Computed values

Compound, Space group, System, Method, Remark, Result, experiment
Ag₂Al₃La, P6/mmm, -, PET-OMAD-S (machine-learned potential), -, cell volume per atom 19.4 Å^3/atom, -
CN₂Zn, I-42d, pressurized to 2 GPa, r²SCAN, without LO-TO splitting, top zone-centre optical mode 2126 1/cm, -
Al₂MoNi, P4/mmm, -, TM, -, DOS within ~0.2 eV of EF 0.514 states/eV per atom; mean Fermi velocity ⟨vF⟩ 2.751 10⁵ m/s, -
As₃KMg₄, P4/mmm, -, r²SCAN, -, lowest ω_opt(Γ) (< 0 if imaginary) 38.15 1/cm, -
zircon-type LuO₄V, -, uniaxial [110] strain of -1%, r²SCAN, -, mean transverse strain ε_trans 0.397 %, -
Ag₂LaSi₂Sr, P-3m1, with the lattice vectors of SrLaAg₂Ge₂, r²SCAN, without LO-TO splitting, top zone-centre optical mode 243 1/cm, -
O3-NaO₂Sc, -, -, PET-OMAD-S (machine-learned potential), -, Voigt–Reuss–Hill shear modulus 72.60 GPa; Young's modulus E in the Hill approximation 176.9 GPa; C11 268.2 GPa; C12 67.15 GPa; C13 33.89 GPa; C33 168.5 GPa, -
Al₄CO₄, Cmc2₁, -, rMS-RPBEl, -, formation energy -2.22 eV atom⁻¹, "formation enthalpy = -2303 kJ/mol (powder, 298.15 K, vapour pressure measurements)"
CrMo₂NbO₆, R3, -, r2SCAN+rVV10, doubtful, magnetization M 0.10 μB per atom, -
ordered Hg₀.₇₅Zn₀.₂₅Se₀.₂₅Te₀.₇₅, Pmm2, "biaxial ε∥ = +2.4%, (001) plane", r²SCAN, -, lowest ω_opt(Γ) (< 0 if imaginary) 19.64 1/cm, -
ordered SrSb₀.₅As₂.₅, Cm, -, r2SCAN+D3(BJ), -, electron band mass 0.29 m_0, -
Mg5ZnSe, P4/mmm, -, HSE06, -, DOS within ~0.2 eV of EF 0.350 states/eV per atom, -
ordered KNa₀.₅Rb₀.₅AgBi, Pm, -, r2SCAN+D3(BJ)-ATM, -, electron band mass 0.21 m_0, -
Ni3Sn, P63/mmc, +1.6% biaxial strain in the (0001) plane, r²SCAN, -, DOS within ~0.2 eV of EF 0.605 states/eV per atom; strain energy 6.413 meV atom⁻¹; mean biaxial stress (tension positive) 4.893 GPa, -
Pd₂SrZr, P4/mmm, "biaxial ε∥ = -0.5%, (001) plane", MN12-SX, -, DOS within ~0.2 eV of EF 0.527 states/eV per atom; mean Fermi velocity ⟨vF⟩ 5.001 10⁵ m/s, -
BrCs₃F₂, P-3m1, -, r²SCAN, -, cell volume per atom 32.9 Å^3/atom, -
Ca4N2ClI, P-6m2, -, evGW@r2SCAN, -, computed minimum direct band gap 4.203 eV, -
Cd₄MgSe₆Zn, P3m1, -, GGA-PBEsol, -, electron band mass 0.08 m_0, -
GaInP₃Y, P6₃mc, -, GGA-PBEsol, doubtful, mean high-frequency relative permittivity 10.60; isotropically averaged refractive index n(λ → ∞) 3.256, -
CuHfInPd, F-43m, -, GGA-PBEsol, -, "C44 79.20 GPa; Drude ħω_p (rms average over x, y and z) 4.194 eV; (ρλ)_avg over directions 15.80 10⁻¹⁶ Ω m²; ν_VRH 0.371", -
Cu₃Nb₄, P6/mmm, -, GGA-PBEsol, -, lowest ω_opt(Γ) (< 0 if imaginary) 107.5 1/cm, -
NaRhF6, R-3, -2.4% biaxial strain in the (0001) plane, MS0, -, DOS within ~0.2 eV of EF 0.612 states/eV per atom; spin polarization near the Fermi level -100 %; maximum site-projected spin moment 1.197 μB, -
InMgPdTi, F-43m, -, rSCAN, -, formation energy -0.37 eV atom⁻¹, -
C₆Y, R-3m, -, LDA, -, cell volume per atom 9.9 Å^3/atom, -
ordered MgS₀.₅Te₀.₅, P3m1, -, PET-OMAD-S (machine-learned potential), -, bulk elastic modulus 42 GPa, -
CaO₆V₂, C2/m, -, HSE06+BSE, -, Eb^exc of the direct-exciton ground state 1.923 eV; photon energy of the first optically allowed exciton resonance 2.591 eV, -
GaGeZn₂, R3m, -, HSE06, -, computed band gap 0.00 eV, -
AsRhS, Pca2₁, -, HSE06, -, computed minimum direct band gap 2.302 eV, -
MoN₂Zr, Amm2, -, r²SCAN, -, formation energy -1.10 eV atom⁻¹, -
AlIn₂Mg, I-4m2, "+3% equibiaxial strain in (001), other strain components zero", HSE06, doubtful, strain energy 13.99 meV atom⁻¹, -
N₂SbSc₄Te, P-6m2, -, GGA-PBEsol, -, crystal density 5.749 g cm⁻³; mean nearest-neighbour (NN) spacing 2.428 Å; a 3.358 Å; unit-cell edge length c 13.52 Å; ⟨d⟩ from the N site to its 6 NNs 2.251 Å, -
GaSiTi₆, P-6m2, -, GGA-PBEsol, -, cell volume per atom 15.4 Å^3/atom, -